Simulation summary

Formula, Space group, System, Theory, Result, expt.
fcc indium, -, -, GGA-PBE, compression modulus 35 GPa, "In (fct, I4/mmm): bulk modulus = 41.1 GPa"
Ga3Sc2BiN6, P3m1, -, PET-MAD-S 1.6 (machine-learned potential), lowest optical-branch frequency at the BZ center (negative for an imaginary mode) -77.02 cm^-1, -
SiO2, P6222, at 6 GPa, GGA-PBEsol, theoretical E_g (direct) 5.823 eV, "SiO2 (P42/mnm) at ambient pressure: optical gap = 8.75 eV (single crystal, 290 K, optical absorption threshold)"
NiSr2Ge2O7, P21212, -, PBE+U, magnetic moment 0.17 μB/atom, -